Computed values

| crystal | space group | system | functional | remark | result | lab value |
|---|---|---|---|---|---|---|
| K2FeFCl4 | P4/mmm | - | SevenNet-0 (machine-learned potential) | not the ground state | lowest optical phonon at the zone centre (negative if imaginary) 67.55 cm⁻¹ | - |
| Ba2CuFeO3S | P4/nmm | - | MACE-MPA-0 (machine-learned potential) | - | lowest optical phonon at the zone centre (negative if imaginary) 26.58 cm⁻¹ | - |
| Zr2TaMn3 | P4/mmm | +0.8% uniaxial strain along [001] | DFT-r2SCAN | - | magnetic moment 0.9 μB/atom | - |
| Ca4BiTe2Br | I4/mmm | - | DFT-HSE06 | - | lattice constant a 8.977 Å; lattice constant b 8.977 Å; lattice constant c 12.90 Å; density 4.499 g/cm³; mean distance to the nearest neighbour 3.148 Å | - |
| C2F3N | P2_1/c | at 1.5 GPa | r2SCAN+D3(BJ) | doubtful | electron effective mass 2.99 m_e | - |
| In2Ga2BAs5 | Cm | -1% uniaxial strain along [100] | DFT-HSE06 | - | theoretical band gap 0.9 eV | - |
| TaP | Cmcm | +1% biaxial strain in the (001) plane | DFT-r2SCAN | - | density of states within about 0.2 eV of the Fermi level 0.384 states/eV per atom; mean Fermi velocity 5.485 10⁵ m/s; energy relative to the unstrained cell 1.372 meV/atom; mean in-plane stress, positive in tension 1.454 GPa | - |
| FeGeAl | I4mm | - | PET-OMat-S (machine-learned potential) | - | volume 13 Å³/atom | - |
| C10H12Br2CuN4O2 | P-1 | at 2 GPa | rVV10 | without LO-TO splitting | highest zone-center phonon 3143 cm-1 | - |
| In6Al2O | Fm-3m | - | PET-OMat-S (machine-learned potential) | - | volume 23 Å³/atom | - |
| Ag3AuIn8 | I4_122 | - | PET-MAD-S 1.6 (machine-learned potential) | - | formation energy -0.1 eV/atom | - |
| TiCo5Al4 | P4/mmm | - | DFT-PBEsol | - | lattice constant a 2.876 Å; lattice constant c 14.06 Å; density 6.428 g/cm³; mean distance to the nearest neighbour 2.464 Å; shortest distance from Al to its first shell of neighbours 2.456 Å; longest distance from Al to its first shell of neighbours 2.876 Å | - |
| HfZrIr2Co2In2 | P-4m2 | -1.6% biaxial strain in the (001) plane | DFT-r2SCAN | - | density of states within about 0.2 eV of the Fermi level 0.314 states/eV per atom; spin polarisation near the Fermi level 77.04 %; largest spin moment on one atom 1.378 μB; orbital moment of the most magnetic element 0.032 μB; mean in-plane stress, positive in tension -3.508 GPa | - |
| NaSc2SbO6 | R3 | on the lattice of NaSc2BiO6 | DFT-HSE06 | - | electron effective mass 0.60 m_e | - |
| Ta3Mo5 | Imm2 | - | DFT-HSE06 | - | volume 16 Å³/atom | - |
| KHgN3O6 | R3 | - | rSCAN | - | electron effective mass 0.52 m_e | - |
| AgAuSn8 | C222 | - | BEEF-vdW | - | reflectance at 589 nm 76.48 %; refractive index at 589 nm 2.354; extinction coefficient at 589 nm 5.365; refractive index at 193 nm 0.483; extinction coefficient at 193 nm 1.850 | - |
| Ca2GeSe4 | Cmmm | on the lattice of Ca2SnSe4 | DFT-r2SCAN | - | median energy of the optical transitions 4.226 eV | - |
| Ga2Al4P3As3 | Pm | -0.5% biaxial strain in the (001) plane | DFT-PBEsol | - | hole mass (harmonic mean over directions) 0.236 m_e; energy relative to the unstrained cell 0.613 meV/atom; mean in-plane stress, positive in tension -0.869 GPa | - |
| Cu2MnZrS4 | Fmm2 | - | DFT-PBEsol | - | electron effective mass 0.89 m_e | - |
| Ti3Co5Al4 | Pmm2 | +1.5% biaxial strain in the (010) plane | DFT-PBEsol | - | lattice constant a 2.902 Å; lattice constant b 4.025 Å; lattice constant c 13.27 Å; density 5.851 g/cm³; mean distance to the nearest neighbour 2.494 Å; shortest distance from Al to its first shell of neighbours 2.463 Å | - |
| SrCaV2O7 | C2 | - | DFT-r2SCAN | - | hole mass (harmonic mean over directions) 3.175 m_e; shear modulus (Hill average) 26.99 GPa; Young's modulus (Hill average) 71.73 GPa; Poisson's ratio (Hill average) 0.329; longitudinal speed of sound in a polycrystal 5.635 km/s | - |
| hexagonal Al4SiC4 | - | +2% uniaxial strain along [0001] | DFT-HSE06 | - | volume 11 Å³/atom | unstrained Al4SiC4 (P63mc): volume 11.20 Å³/atom (298 K, diffraction) |
| C14H18Ag2Cl4As2 | C2/m | - | r2SCAN+D3(BJ) | - | volume 12 Å³/atom | - |